{"compound": "RbPuO6Se", "space_group": "P1", "method": "HSE06", "calculated least direct gap [eV]": 2.98}
{"compound": "RuGaCa2O6", "space_group": "P2_1/c", "method": "HSE06", "calculated least direct gap [eV]": 2.37}
{"compound": "Mg2LiK3Cl8", "space_group": "P-3m1", "method": "HSE06", "calculated least direct gap [eV]": 6.31, "calculated band gap with spin-orbit coupling [eV]": 6.31}
{"compound": "PdSeIBr", "space_group": "P-1", "method": "r2SCAN+rVV10", "calculated least direct gap [eV]": 0.94, "calculated band gap with spin-orbit coupling [eV]": 0.69}
{"compound": "CuNiPt2O6", "space_group": "Cmmm", "method": "HSE06", "calculated least direct gap [eV]": 2.25, "calculated band gap with spin-orbit coupling [eV]": 2.24}
{"compound": "ZnCdSe2", "space_group": "Pmn2_1", "method": "HSE06", "calculated least direct gap [eV]": 1.85, "calculated band gap with spin-orbit coupling [eV]": 1.78, "expt.": "ZnCdSe2 (alloy, F-43m): band gap = 2.1 eV (experimental value quoted from Adachi's 2009 compilation)"}
{"compound": "RuCs2Br5Cl", "space_group": "I4mm", "method": "r2SCAN+rVV10", "calculated least direct gap [eV]": 0.38}
{"compound": "Zr2SrBaO6", "space_group": "P4/mmm", "method": "r²SCAN", "calculated least direct gap [eV]": 4.09}
{"compound": "NbO2I", "space_group": "Pnma", "method": "HSE06", "calculated least direct gap [eV]": 1.90, "calculated band gap with spin-orbit coupling [eV]": 1.67, "calculated least direct gap with spin-orbit coupling [eV]": 1.89}
{"compound": "Ag2Ni3HP3O12", "space_group": "Ima2", "method": "HSE06", "calculated least direct gap [eV]": 3.70}
{"compound": "AlBiGeO5", "space_group": "Pbam", "method": "r²SCAN", "calculated least direct gap [eV]": 2.62, "calculated band gap with spin-orbit coupling [eV]": 2.34}
{"compound": "C7H6K3N3O4PbS3", "space_group": "P2_1/m", "method": "HSE06", "calculated least direct gap [eV]": 4.74, "calculated band gap with spin-orbit coupling [eV]": 4.25, "calculated least direct gap with spin-orbit coupling [eV]": 4.27}